First-principles data

When BaLa2H6 (I4/mmm, no. 139) is calculated with r²SCAN, the max. atomic moment is 0.03 μ_B, the J_s is 0.04 T, the unsigned degree of spin polarisation at E_F is 14 % and the lowest energy among non-FM spin configurations, referenced to FM is 5 meV per magnetic atom.
We ran r²SCAN on Cs3Fe4(PO4)4 (P1, no. 1) (remark: the magnetic order is undecided) and found that its max. atomic moment is 3.55 μ_B, its J_s is 0.42 T and its unsigned degree of spin polarisation at E_F is 100 %.
We ran r²SCAN on Au2MnGa (P4/mmm, no. 123) and found that its max. atomic moment is 4.24 μ_B, its J_s is 0.00 T, its unsigned degree of spin polarisation at E_F is 0.0 % and its lowest energy among non-FM spin configurations, referenced to FM is -3.6 meV per magnetic atom.
We ran r²SCAN on Co3InC (Pm-3m, no. 221) and found that its max. atomic moment is 1.04 μ_B, its J_s is 0.62 T, its unsigned degree of spin polarisation at E_F is 1 % and its lowest energy among non-FM spin configurations, referenced to FM is 31 meV per magnetic atom.
When LiMg2Mn3O8 (Cm) is calculated with r2SCAN+U (remark: the magnetic order is undecided), the max. atomic moment is 3.33 μ_B, the J_s is 0.82 T and the lowest energy among non-FM spin configurations, referenced to FM is 0.0 meV per magnetic atom.
When AgCoF5 (P-1, no. 2) is calculated with r2SCAN+U, the max. atomic moment is 3.06 μ_B, the J_s is 0.00 T and the lowest energy among non-FM spin configurations, referenced to FM is -30 meV per magnetic atom.
We ran r²SCAN on RbCo2H6 (Fd-3m, no. 227) and found that its max. atomic moment is 0.53 μ_B, its J_s is 0.15 T, its unsigned degree of spin polarisation at E_F is 100 % and its lowest energy among non-FM spin configurations, referenced to FM is 67 meV per magnetic atom.
When Cs2MoCl6 (I4/mmm, no. 139) is calculated with r2SCAN+U+rVV10, the max. atomic moment is 1.44 μ_B, the J_s is 0.00 T and the lowest energy among non-FM spin configurations, referenced to FM is -2 meV per magnetic atom.
We ran r²SCAN on GdTl (P4/mmm) and found that its max. atomic moment is 7.45 μ_B, its J_s is 0.00 T, its unsigned degree of spin polarisation at E_F is 0.0 % and its lowest energy among non-FM spin configurations, referenced to FM is -36 meV per magnetic atom.
We ran r2SCAN+U on Li5Cr3O8 (P43212) (remark: the magnetic order is undecided) and found that its max. atomic moment is 2.28 μ_B and its J_s is 0.60 T.
We ran r²SCAN on Y2Mn3S6 (C2/m) and found that its max. atomic moment is 4.36 μ_B, its J_s is 0.00 T and its lowest energy among non-FM spin configurations, referenced to FM is -18.2 meV per magnetic atom.
We ran PBE on ZrFe6Sn6 (P6/mmm, no. 191) and found that its max. atomic moment is 2.34 μ_B, its J_s is 0.00 T, its unsigned degree of spin polarisation at E_F is 0.0 % and its lowest energy among non-FM spin configurations, referenced to FM is -34 meV per magnetic atom.
When 12R-Cs2NaFeF6 is calculated with r²SCAN (remark: the magnetic order is undecided), the max. atomic moment is 4.04 μ_B, the J_s is 0.00 T and the lowest energy among non-FM spin configurations, referenced to FM is 0.0 meV per magnetic atom.
We ran r²SCAN on MgFe4Al8 (I4/mmm) and found that its max. atomic moment is 2.00 μ_B, its J_s is 0.47 T, its unsigned degree of spin polarisation at E_F is 29 % and its lowest energy among non-FM spin configurations, referenced to FM is 7.3 meV per magnetic atom.
We ran r2SCAN+U on Cs6FeMo2O10 (P-1, no. 2) and found that its max. atomic moment is 3.07 μ_B, its J_s is 0.00 T and its lowest energy among non-FM spin configurations, referenced to FM is -149 meV per magnetic atom.
We ran r2SCAN+U on LiMnSnO4 (Imma, no. 74) and found that its max. atomic moment is 3.39 μ_B, its J_s is 0.00 T and its lowest energy among non-FM spin configurations, referenced to FM is -32 meV per magnetic atom.
We ran r²SCAN on Li2MnTeSe (I212121, no. 24) and found that its max. atomic moment is 4.29 μ_B, its J_s is 0.00 T and its lowest energy among non-FM spin configurations, referenced to FM is -74 meV per magnetic atom.
When ThFe5 (P6/mmm) is calculated with PBE, the max. atomic moment is 2.19 μ_B, the J_s is 1.32 T, the unsigned degree of spin polarisation at E_F is 4 % and the lowest energy among non-FM spin configurations, referenced to FM is 73 meV per magnetic atom.
When V2ReO6Cl2 (P-3m1, no. 164) is calculated with r2SCAN+rVV10, the max. atomic moment is 0.56 μ_B, the J_s is 0.00 T, the unsigned degree of spin polarisation at E_F is 0.0 % and the lowest energy among non-FM spin configurations, referenced to FM is -63 meV per magnetic atom.
We ran r2SCAN+rVV10 on NiPO4 (C2/c, no. 15) (remark: the magnetic order is undecided) and found that its max. atomic moment is 0.97 μ_B, its J_s is 0.20 T, its unsigned degree of spin polarisation at E_F is 28 % and its lowest energy among non-FM spin configurations, referenced to FM is 3 meV per magnetic atom.
When La2NiCoO6 (P21/c, no. 14) is calculated with HSE06, the max. atomic moment is 1.63 μ_B, the J_s is 0.31 T and the lowest energy among non-FM spin configurations, referenced to FM is 31 meV per magnetic atom.
We ran r²SCAN on Ba2Mn3P2O2 (I4/mmm, no. 139) and found that its max. atomic moment is 3.87 μ_B, its J_s is 0.00 T, its unsigned degree of spin polarisation at E_F is 0.0 % and its lowest energy among non-FM spin configurations, referenced to FM is -336 meV per magnetic atom.
We ran r²SCAN on TiV2Si3 (P63/mmc, no. 194) and found that its max. atomic moment is 1.50 μ_B, its J_s is 0.00 T, its unsigned degree of spin polarisation at E_F is 0.0 % and its lowest energy among non-FM spin configurations, referenced to FM is -61 meV per magnetic atom.
We ran r2SCAN+U on CoCr5O9 (P-1, no. 2) and found that its max. atomic moment is 2.39 μ_B, its J_s is 0.00 T and its lowest energy among non-FM spin configurations, referenced to FM is -39 meV per magnetic atom.
When Ag2MnOF4 (P4/m, no. 83) is calculated with r2SCAN+U, the max. atomic moment is 2.39 μ_B, the J_s is 0.00 T and the lowest energy among non-FM spin configurations, referenced to FM is -95 meV per magnetic atom.
We ran r²SCAN on GdAg4In (P63mc, no. 186) and found that its max. atomic moment is 7.14 μ_B, its J_s is 0.00 T, its unsigned degree of spin polarisation at E_F is 0.0 % and its lowest energy among non-FM spin configurations, referenced to FM is -13 meV per magnetic atom.
When CaMn2P2 (P-3m1, no. 164) is calculated with r²SCAN, the max. atomic moment is 3.84 μ_B, the J_s is 0.00 T and the lowest energy among non-FM spin configurations, referenced to FM is -405 meV per magnetic atom. As measured, CaMn2P2 (P-3m1) has an ordered moment of 4.2 μB (single crystal, for Mn, 6 K, single-crystal neutron diffraction).
When TiCo6Ge6 (P6/mmm) is calculated with r²SCAN, the max. atomic moment is 0.56 μ_B, the J_s is 0.06 T and the unsigned degree of spin polarisation at E_F is 7 %.
When Li4V3O7 (P1) is calculated with r2SCAN+U, the max. atomic moment is 1.43 μ_B, the J_s is 0.10 T and the lowest energy among non-FM spin configurations, referenced to FM is -27 meV per magnetic atom.
We ran HSEsol on CsScCl3 (P63/mmc, no. 194) and found that its max. atomic moment is 0.37 μ_B and its J_s is 0.00 T.
When Li3CoCr2O6 (C2/m, no. 12) is calculated with r2SCAN+U, the max. atomic moment is 2.40 μ_B, the J_s is 0.00 T and the lowest energy among non-FM spin configurations, referenced to FM is -41 meV per magnetic atom.
We ran r2SCAN+U on Sr2CoOsO6 (P-1) and found that its max. atomic moment is 2.62 μ_B, its J_s is 0.00 T, its unsigned degree of spin polarisation at E_F is 0.0 % and its lowest energy among non-FM spin configurations, referenced to FM is -17 meV per magnetic atom.